- monoclinic InSbS4 (space group P2/m): optPBE-vdW ΔEf -0.4 eV/atom
- rhombohedral CdHg3ZnS5 (space group R3m), at 1 GPa: GW (G0W0@r2SCAN) calculated minimum direct band gap 0.754 eV
- cubic ZrPtRuZn (space group F-43m): PBEsol lowest zone-center optical phonon frequency (negative if imaginary) 156.0 cm^-1
- ScInAl2N4 (space group R-3m): PBEsol lowest zone-center optical phonon frequency (negative if imaginary) 116.4 cm^-1, average high-frequency dielectric constant 7.638, n_avg (long-wavelength limit, mean over directions) 2.764, birefringence Δn (ne − no) 0.021
- trigonal SrCa2F6 (space group P-31m): PBEsol (remark: doubtful) harmonic average of the effective mass of holes over crystal directions 3.669 m₀
- tetragonal HgZnSn2Sb4 (space group I-4), +1.5% shear strain between [110] and [001]: PBEsol (remark: without LO-TO splitting) highest Γ-point phonon frequency 188 cm^-1
- monoclinic ordered MgS0.6Se0.4 (space group Cm), -2.4% biaxial strain in the (001) plane: PET-OMAD-S (machine-learned potential) E_strained − E_unstrained 5.095 meV/atom, ⟨σ∥⟩ (tension positive) -1.436 GPa
- rhombohedral RbAuH2 (space group R-3m): DSH calculated minimum direct band gap 5.965 eV
- tetragonal Y2AgO2 (space group I4/mmm): r2SCAN+D3(BJ) density of states within about 0.2 eV of the Fermi energy 0.177 states/eV per atom
- tetragonal Rb2CaCl2I2 (space group I4/mmm): PBEsol lowest zone-center optical phonon frequency (negative if imaginary) 30.59 cm^-1, average high-frequency dielectric constant 3.036, n_avg (long-wavelength limit, mean over directions) 1.742, birefringence Δn (ne − no) 0.041
- rhombohedral Ga2AlB2Sb5 (space group R3m): HSE06 atomic volume 24 Å^3/atom
- CaFe2SiP (space group I4mm): r2SCAN+rVV10 ΔEf -0.5 eV/atom
- tetragonal ordered ZnS0.5Te0.5 (space group P-4m2): HSE06 calculated minimum direct band gap 1.933 eV
- tetragonal BaSrZnN2 (space group I4mm): r2SCAN average κL at room temperature 2.537 W m-1 K-1, basal-plane (⊥ c) lattice thermal conductivity at room temperature 2.452 W m-1 K-1, lattice contribution to the c-axis thermal conductivity at room temperature 2.705 W m-1 K-1, isotopically pure lattice thermal conductivity κ_pure at room temperature, averaged over x, y and z 2.556 W m-1 K-1
- BaSrPtO3 (space group C2/m): PBEsol (remark: doubtful) static relative permittivity 16
- orthorhombic TiV2C (space group Cmcm): HSE06 density of states within about 0.2 eV of the Fermi energy 0.463 states/eV per atom, GH 124.5 GPa, VRH Young's modulus 318.5 GPa, VRH Poisson's ratio 0.279, polycrystalline P-wave velocity 8.261 km s⁻¹, speed of sound (shear waves, polycrystal) 4.572 km s⁻¹
- tetragonal PbSe2 (space group I4/mcm), -1.5% uniaxial strain along [100]: r2SCAN atomic volume 27 Å^3/atom
- monoclinic RbK2TlBr4 (space group P2/m): HSE06 ΔEf -1.7 eV/atom
- orthorhombic SrHfO3 (space group Cmcm), on the lattice of SrPtO3: HSE06 (remark: without LO-TO splitting) highest Γ-point phonon frequency 845 cm^-1
- orthorhombic MgCdPtO4 (space group Imma): PBEsol speed of sound (shear waves, polycrystal) 2.348 km s⁻¹, θD from the mean sound velocity 343.0 K
- InScB2N4 (space group I-42m): PBEsol ΔEf -0.5 eV/atom
- Ga2Al3N5 (space group I4/mmm), at 4 GPa: HSE06 calculated electronic band gap 3.5 eV; vs experiment: Ga2Al3N5 (alloy, P63mc): band gap 5.0 eV (film, 10 K, band-edge photoluminescence peak)
- 1T-NbTe2 (space group P-3m1), -1% uniaxial strain along [1-100]: HSE06+D3(BJ) lowest zone-center optical phonon frequency (negative if imaginary) 122.1 cm^-1
- orthorhombic Ta2PtPd (space group Cmmm): r2SCAN+rVV10 ΔEf -0.5 eV/atom
- hexagonal InGaBP3 (space group P6_3mc): r2SCAN+rVV10 ΔEf -0.1 eV/atom
- hexagonal Mo2BGa (space group P6_3/mmc): LDA density of states within about 0.2 eV of the Fermi energy 0.520 states/eV per atom
- trigonal Cd5SnS4Se2 (space group P-3m1): PET-OMAD-S (machine-learned potential) atomic volume 21 Å^3/atom
- tetragonal Ag2InBS4 (space group I-4), on the lattice of Ag2GaBS4: DD-r2SCANH calculated electronic band gap 2.7 eV
- tetragonal ZnGa2SiP4 (space group I-42m): PBEsol maximum phonon frequency at Γ (simulation cell) 467.9 cm^-1
- Cu2GeSTe2 (space group Imm2): HSE06 density of states within about 0.2 eV of the Fermi energy 0.127 states/eV per atom, GH 26.10 GPa, VRH Young's modulus 68.23 GPa, VRH Poisson's ratio 0.307, polycrystalline P-wave velocity 4.084 km s⁻¹, speed of sound (shear waves, polycrystal) 2.154 km s⁻¹
- orthorhombic Ta2Mn2Ir3Rh (space group Fmmm): r2SCAN (remark: doubtful: it relaxed to a cell whose proportions differ from the given one's by over 8%) net spin moment 0.9 Bohr magnetons per atom
- 3R-WSe2 (space group R3m): r2SCAN+D3(BJ)-ATM calculated minimum direct band gap 1.690 eV; vs experiment: WSe2 (P63/mmc): smallest direct gap 1.69 eV (0 K, reflectance of the A exciton)